{"formula": "InScCO", "sg": "P6_3mc", "xc": "r²SCAN", "computed minimum vertical band gap [eV]": 1.223}
{"formula": "β-tellurium(VI) oxide", "case": "ε_[0001] = +1.5%, uniaxial", "xc": "RS-DDH", "computed minimum vertical band gap [eV]": 3.124}
{"formula": "Pb2Nb2O7 (lead niobium oxide)", "sg": "C2/m", "xc": "evGW0@r²SCAN", "computed minimum vertical band gap [eV]": 4.589}
{"formula": "ordered ZnS0.25Se0.5Te0.25", "sg": "I-42m", "xc": "HSE", "computed minimum vertical band gap [eV]": 2.338, "harmonic average of the effective mass of holes over crystal directions [m_0]": 0.358}
{"formula": "Cd4Hg2SeTe5", "sg": "P3m1", "xc": "r²SCAN+rVV10+SOC", "remark": "doubtful: the gap is so narrow that the bands may be crossed or inverted", "computed minimum vertical band gap [eV]": 0.053}
{"formula": "V2Li2MgBaO8", "sg": "P-3", "xc": "SCAN+rVV10", "computed minimum vertical band gap [eV]": 4.312}
{"formula": "MgZnO2", "sg": "Cmmm", "case": "+0.5% biaxial strain in the (001) plane", "xc": "revPBE0", "computed minimum vertical band gap [eV]": 4.561, "expt.": "MgZnO2 (alloy, P63mc): band gap = 4.5 eV (film)"}
{"formula": "CsNaS (cesium sodium sulfide)", "sg": "P-6m2", "xc": "WC", "computed minimum vertical band gap [eV]": 1.894}
{"formula": "ZnCd5STe5", "sg": "P3m1", "xc": "HSE", "computed minimum vertical band gap [eV]": 1.166}
{"formula": "ZrHf2GeO8", "sg": "I-4", "xc": "r²SCAN", "computed minimum vertical band gap [eV]": 5.111}
{"formula": "PtCl3I", "sg": "C2/m", "case": "biaxially strained by +2.4% in the (001) plane", "xc": "LC-ωPBE+SOC", "computed minimum vertical band gap [eV]": 6.047}
{"formula": "Hg3SbI3", "sg": "Pm", "xc": "GGA-PBEsol", "computed minimum vertical band gap [eV]": 0.266}